[HSE06] ScBi2AlO6 in R3, neutral vacant O site (next to 1 Al), calculated in a cell of 30 atoms (remark: doubtful): calculated largest energy gap near the Fermi level = 1.742 eV
[PBEsol] CdSiMoO6 in P312, neutral Si self-interstitial, calculated in a cell of 27 atoms (remark: doubtful): calculated largest energy gap near the Fermi level = 1.832 eV
[HSE03] AlNbO4 in Cmmm: calculated largest energy gap near the Fermi level = 2.666 eV, calculated energy gap between occupied and unoccupied states = 2.666 eV
[WC] Cs4LiFeBr8 in P4/mmm (remark: doubtful: the moment doesn't fit the electron count, so bands are partly filled on this k-mesh): calculated largest energy gap near the Fermi level = 0.493 eV, calculated energy gap between occupied and unoccupied states = 0.000 eV
[r2SCAN] BN in P-6m2, neutral N vacancy (site 1 of 2), 48-atom cell: calculated largest energy gap near the Fermi level = 2.501 eV, calculated energy gap between occupied and unoccupied states = 0.385 eV; vs experiment: undoped BN (P-6m2): optical gap = 6.04 eV (deep-UV cryogenic micro-photoluminescence of the exciton)
[HSE06] InAl5N6 in P3m1, substitutional C on the N site (site 4 of 6), dopant: C, 5.56%: calculated largest energy gap near the Fermi level = 1.227 eV, calculated energy gap between occupied and unoccupied states = 0.000 eV, highest spin magnetic moment among all atomic sites = 0.299 Bohr magnetons
[PBE0@PBE] AlSe in P-6m2: calculated largest energy gap near the Fermi level = 2.550 eV, calculated energy gap between occupied and unoccupied states = 2.550 eV
[GFN1-xTB (tight binding)] W2S3Se in P3m1: calculated largest energy gap near the Fermi level = 1.576 eV, calculated energy gap between occupied and unoccupied states = 1.576 eV
[PBE0@PBE] Cd3SeTe2 in P3m1, neutral Te-on-Se antisite defect (site 2 of 2), calculated in a cell of 36 atoms: calculated largest energy gap near the Fermi level = 1.845 eV, calculated energy gap between occupied and unoccupied states = 1.845 eV
[PBEsol] CsHgF3 in P4/mmm, neutral H interstitial, under +2% of biaxial strain in the (001) plane, 30-atom cell: calculated largest energy gap near the Fermi level = 0.405 eV, calculated energy gap between occupied and unoccupied states = 0.405 eV
[LAK] SnSi2 in P3m1, substitutional Sb on the Sn site (site 1 of 2), dopant: Sb, 12.5%: calculated largest energy gap near the Fermi level = 0.659 eV, calculated energy gap between occupied and unoccupied states = 0.000 eV
[PBE+D3(BJ)] Ga5AlP5As in Pm, Ge substituting for Ga (site 1 of 5), 1 in 10: calculated largest energy gap near the Fermi level = 0.872 eV, calculated energy gap between occupied and unoccupied states = 0.000 eV
[PBE] Pt4SeS7, neutral vacant Pt site (next to 6 S) in a sheet, calculated in a cell of 36 atoms: calculated largest energy gap near the Fermi level = 0.999 eV, calculated energy gap between occupied and unoccupied states = 0.217 eV
[PBE0] Ca3BN3 in P4/mmm: calculated largest energy gap near the Fermi level = 2.005 eV, calculated energy gap between occupied and unoccupied states = 2.005 eV
[r2SCAN] GeSi2N4 in Cc, substitutional Sb on the Ge site, 1 out of 4: calculated largest energy gap near the Fermi level = 1.469 eV, calculated energy gap between occupied and unoccupied states = 0.260 eV
[HSE06] TiPN3 in Amm2, substitutional C on the N site (next to 1 P), 1 out of 18: calculated largest energy gap near the Fermi level = 1.335 eV, calculated energy gap between occupied and unoccupied states = 1.335 eV, total spin magnetic moment of the cell = 1 Bohr magnetons, highest spin magnetic moment among all atomic sites = 0.307 Bohr magnetons
[PBE] Sr2HfSnO6 in I4/m, substitutional Sb on the Sn site, 1 out of 4: calculated largest energy gap near the Fermi level = 2.368 eV, calculated energy gap between occupied and unoccupied states = 0.000 eV
[PBE+D3(BJ)] Ag4Ga4S6TeSe in P1, substitutional Mg on the Ga site (site 3 of 4), dopant: Mg, 25%: calculated largest energy gap near the Fermi level = 0.816 eV, calculated energy gap between occupied and unoccupied states = 0.000 eV
[r2SCANh] GaAl2N3 in P3m1: calculated largest energy gap near the Fermi level = 4.005 eV, calculated energy gap between occupied and unoccupied states = 4.005 eV; vs experiment: GaAl2N3 (alloy, P63mc): band gap = 4.87 eV (film, optical transmittance and reflectance)
[LDA] MgCdTe2 in P3m1, substitutional Sb on the Te site (next to 3 Cd and 1 Mg), 1 out of 18: calculated largest energy gap near the Fermi level = 0.895 eV, calculated energy gap between occupied and unoccupied states = 0.000 eV
[B3LYP] ScAlO3 in R32, neutral Sc-on-Al antisite defect, calculated in a cell of 40 atoms: calculated largest energy gap near the Fermi level = 6.479 eV, calculated energy gap between occupied and unoccupied states = 6.479 eV
[r2SCAN+rVV10] Mg7S6Se in Imm2, substitutional Sb on the S site (site 2 of 3), dopant: Sb, 16.7% (remark: doubtful): calculated largest energy gap near the Fermi level = 0.408 eV
[PBEsol+D3(BJ)] InGa3Se4 in P3m1, Sb substituting for Se (site 3 of 4), 1 in 16 (remark: doubtful): calculated largest energy gap near the Fermi level = 0.342 eV
[HSE06@PBE] MgZn2O3 in Cmc21, neutral Zn-on-Mg antisite defect, calculated in a cell of 24 atoms: calculated largest energy gap near the Fermi level = 3.099 eV, calculated energy gap between occupied and unoccupied states = 3.099 eV; vs experiment: MgZn2O3 (alloy, P63mc): band gap = 3.99 eV (film, optical transmission)
[LDA] GaAl3N4 in Pm, substitutional Zn on the Al site (site 2 of 6), 1 out of 12: calculated largest energy gap near the Fermi level = 3.315 eV, calculated energy gap between occupied and unoccupied states = 0.000 eV; vs experiment: Al0.75Ga0.25N (alloy, wurtzite, P63mc): band gap = 5.25 eV (film, 300 K, deep-UV photoluminescence)
[HSE06@PBE] Al3BN4 in P-42m, neutral vacant Al site (site 2 of 2), 32-atom supercell at +2.4% (001) epitaxial strain: calculated largest energy gap near the Fermi level = 2.284 eV, calculated energy gap between occupied and unoccupied states = 1.014 eV, total spin magnetic moment of the cell = 3 Bohr magnetons, highest spin magnetic moment among all atomic sites = 0.225 Bohr magnetons
[LDA] LaTaO4 in Cmc21, neutral La vacancy, 24-atom cell: calculated largest energy gap near the Fermi level = 2.706 eV, calculated energy gap between occupied and unoccupied states = 0.274 eV
[LDA] NiAs-type MgTe, substitutional Se on the Te site, 1 out of 24: calculated largest energy gap near the Fermi level = 0.800 eV, calculated energy gap between occupied and unoccupied states = 0.800 eV; vs experiment: undoped MgTe (phase not stated): band gap = 3.49 eV
[PBEsol] BaSrTi2O6 in P4mm, substitutional N on the O site (site 4 of 4), dopant: N, 4.17%: calculated largest energy gap near the Fermi level = 1.367 eV, calculated energy gap between occupied and unoccupied states = 0.000 eV; vs experiment: Ba0.5Sr0.5TiO3 (alloy, Pm-3m): optical gap = 3.2 eV (film, spin-coated at 8000 rpm on Si, annealed at 850 C, Tauc plot from reflectance)
[PBEsol] Ir2SbAsS2 in P21: calculated largest energy gap near the Fermi level = 1.135 eV, calculated energy gap between occupied and unoccupied states = 1.135 eV
[HSEsol] Ag3ClBr2 in P-3m1: calculated largest energy gap near the Fermi level = 1.937 eV, calculated energy gap between occupied and unoccupied states = 1.937 eV
[PBEsol] TiO2 in Pnma: calculated largest energy gap near the Fermi level = 3.130 eV, calculated energy gap between occupied and unoccupied states = 3.130 eV; vs experiment: TiO2 (anatase, I41/amd): band gap = 3.28 eV (commercial powder, 9 m2/g)